Simulation summary

Formula  Symmetry  Case  lab value  Functional  Remark  Result
HfZr4S3Se7  P3m1  +2% uniaxial strain along [11-20]  -  r2SCAN+D3(BJ)  -  mean transverse strain -0.394 %
Ba3SrHf4O12  Amm2  +3.6% biaxial strain in the (001) plane  -  DFT-r2SCAN  doubtful; without LO-TO splitting  top optical phonon 797 cm⁻¹
Sr2Au2AsPO8  Amm2  -  -  DFT-PBEsol  -  mean electronic relative permittivity 4.079; long-wavelength refractive index (mean over directions) 2.020
Ni3Nb  Pmmn  (010) in-plane biaxial strain of -0.8%  Ni3Nb (Pmmn): a = 4.26, b = 5.116, c = 4.565 Å (diffraction, on the paper's own axes)  DFT-r2SCAN  -  lattice constant a 4.181 Å; lattice constant b 5.098 Å; lattice constant c 4.475 Å; density 9.366 g/cm³; mean distance to the nearest neighbour 2.498 Å; shortest distance from Nb to its first shell of neighbours 2.544 Å
AsTeS2  P1  -  -  rVV10  -  lowest optical phonon at the zone centre (negative if imaginary) 41.42 cm⁻¹
RhSrKH6  F-43m  (110) in-plane biaxial strain of +1%  -  DFT-PBEsol  -  computed smallest direct gap 2.937 eV
NiPdAs  P-62m  -  -  PET-OMat-S (machine-learned potential)  -  energy of formation -0.32 eV per atom
HAlS2  R3m  -  -  DFT-PBEsol  -  volume 16.3 Å³ per atom
PtRhLa  Imma  -  -  DFT (LDA)  doubtful: it includes the strain energy of another functional's geometry  energy of formation -0.89 eV per atom
Zr5Cd  Cmmm  -  -  DFT-HSE06  -  volume 22.7 Å³ per atom
Hf3TaCN3  Pmmm  -  -  DFT-PBEsol  -  lowest optical phonon at the zone centre (negative if imaginary) 89.05 cm⁻¹
TaZrCo4Si4  Cmmm  (001) in-plane biaxial strain of -1.6%  -  PET-MAD-S 1.6 (machine-learned potential)  without LO-TO splitting  top optical phonon 576 cm⁻¹
TaMoSe4  P-6m2  -  -  DFT (LDA)  -  energy of formation -0.77 eV per atom
CdMgSeS  Pmm2  (001) in-plane biaxial strain of -1.5%  -  DFT-PBEsol  -  lowest optical phonon at the zone centre (negative if imaginary) 37.80 cm⁻¹
RbKGaF5  Pmmm  -  -  TM  doubtful  hole mass (harmonic mean over directions) 3.642 m_e
fluorite CeO2  -  -0.75% uniaxial strain parallel to [001]  unstrained CeO2 (Fm-3m): volume 13.18 Å³/atom (298 K, diffraction)  DFT-PBEsol  -  volume 13.1 Å³ per atom
Mg3HgS3Se  R3m  -  -  PBEsol+D3(BJ)  -  volume 23.4 Å³ per atom
ordered Sn0.2Ge0.8  R3m  P = 1.5 GPa  -  DFT-PBEsol  without LO-TO splitting  top optical phonon 281 cm⁻¹
Cu2BaAs2  P4/nmm  -  -  DFT-PBEsol  -  lowest optical phonon at the zone centre (negative if imaginary) 52.47 cm⁻¹
half-Heusler PtTiGe  F-43m  (110) in-plane biaxial strain of +1.5%  -  optB86b-vdW  -  computed band gap 0.75 eV
PtRh2Ti3  P4/mmm  -  -  SOGGA11  -  energy of formation -0.82 eV per atom
ZnCu2Br4  P-42m  -  -  DFT-r2SCAN  -  mean electron mass 0.27 electron masses
Si3C2Sn  Cm  -  -  DFT-PBEsol  -  density of states within about 0.4 eV of the Fermi level 0.137 states/eV per atom
alpha-MgSO4  -  P = 2.5 GPa  MgSO4 (Cmcm): a = 5.169, b = 7.868, c = 6.467 Å (4.2 K, neutron powder diffraction, on the paper's own axes); MgSO4 (Cmcm) at ambient pressure: density 2.93 g/cm³  DFT-r2SCAN  -  lattice constant a 5.153 Å; lattice constant b 7.787 Å; lattice constant c 6.321 Å; density 3.152 g/cm³; mean distance to the nearest neighbour 1.555 Å; shortest distance from S to its first shell of neighbours 1.448 Å